With PBEsol, we obtain for orthorhombic SnGe2N4 in Imma (+0.5% isotropic strain within the (010) plane) a volume of 11 Å³ per atom. Experiment gives unstrained La2O2Se (P-3m1) a volume of 20.44 Å³/atom (diffraction). Calculations on La2O2Se in I4/mmm (+0.5% biaxial strain in the (001) plane) with MS1 yield a volume of 21 Å³ per atom. Calculations on tetragonal NbNi2Al3 in P4/mmm with r2SCAN-L yield a volume of 13 Å³ per atom. With WC, we obtain for trigonal Ga3P2As in P3m1 (-0.75% isotropic strain within the (0001) plane) a volume of 21 Å³ per atom.